K2ZrO3 [Pnma] (+6.75% shear strain between [001] and [010]) was studied in r2SCAN, where its reciprocal of the direction-averaged inverse hole effective mass equals 2.454 mₑ, its energy difference ΔE with respect to the unstrained lattice equals 5.029 meV/atom and its shearing stress equals 1.335 GPa.
PdNiTe4 [P2/m] (-3% biaxial strain in the (001) plane) was studied in PBE+D3(BJ), where its cell parameter a equals 4.921 angstrom, its unit-cell edge length b equals 3.812 angstrom, its cell length c equals 7.058 angstrom, its calculated density equals 8.477 g/cm³, its average distance from each atom to its closest neighbor equals 2.592 angstrom and its minimum first-shell distance around Pd equals 2.688 angstrom.
AgCuIn [R3m] was studied in LDA, where its Fermi-surface average of v_F equals 10.77 10⁵ m/s.
GeSiO₄ [C222₁] was studied in optB88-vdW, where its effective mass of electrons equals 0.53 mₑ.
Within PET-MAD-S 1.6 (machine-learned potential), Pd₂Cu [Cmcm] (under an applied pressure of 8 GPa) is found to have an average volume per atom of 13.3 Å³ per atom.
Pb2Sn2TeSSe2 [P4/mmm] was studied in r2SCAN, where its cell parameter a equals 4.357 angstrom, its cell length c equals 36.87 angstrom, its calculated density equals 6.901 g/cm³, its average distance from each atom to its closest neighbor equals 3.009 angstrom, its minimum first-shell distance around Pb equals 2.892 angstrom and its longest Pb–neighbour distance in the first coordination sphere equals 3.232 angstrom.
WS₃ [P6/mmm] was studied in PET-OMAD-S (machine-learned potential), where its average volume per atom equals 27.0 Å³ per atom.
Within PBE, Si8C7Ge [P3m1] (at 4 GPa) is found to have an average DOS within approximately ±0.4 eV of the Fermi level of 0.108 states/eV per atom.
Within PBEsol, rock salt MgS (remark: without LO-TO splitting) is found to have a top zone-centre optical mode of 257 cm⁻¹. As measured, MgS (Fm-3m) has a highest zone-centre phonon of 240 cm⁻¹ (infrared spectroscopy).
TaVSe5 [Pm] was studied in r²SCAN+rVV10, where its reciprocal of the direction-averaged inverse hole effective mass equals 1.275 mₑ.
Within PBEsol, MgCoO2 [Pmn21] (-1% biaxial strain in the (010) plane) is found to have a cell parameter a of 3.197 angstrom, a unit-cell edge length b of 5.674 angstrom, a cell length c of 5.056 angstrom, a calculated density of 4.172 g/cm³, an average distance from each atom to its closest neighbor of 1.946 angstrom and a minimum first-shell distance around O of 1.942 angstrom.
zinc blende GaN [F-43m] (under uniaxial strain of +0.75% in the [111] direction) was studied in MACE-MPA-0+D3(BJ) (machine-learned potential), where its average volume per atom equals 11.5 Å³ per atom. As measured, unstrained GaN (P63mc) has a volume of 11.52 Å³/atom (diffraction).
CsCl-type CoAl was studied in PBEsol, where its ΔE_f equals -0.62 eV per atom. Experimentally, it has a formation enthalpy of -108.4 kJ/mol, or -0.5616 eV/atom (B2).
Within PBEsol, an isolated sheet of InS is found to have an average in-plane Young's modulus of the sheet of 56.57 N/m.
Within GFN1-xTB (tight binding), AlB₃N₂As₂ [P3m1] is found to have an average DOS within approximately ±0.2 eV of the Fermi level of 0.210 states/eV per atom.
TiHfCN [P4/mmm] (+2% biaxial strain in the (001) plane) was studied in PET-MAD-S 1.6 (machine-learned potential), where its energy difference ΔE with respect to the unstrained lattice equals 15.55 meV/atom and its average in-plane stress (σ_xx + σ_yy)/2 (tensile > 0) equals 10.75 GPa.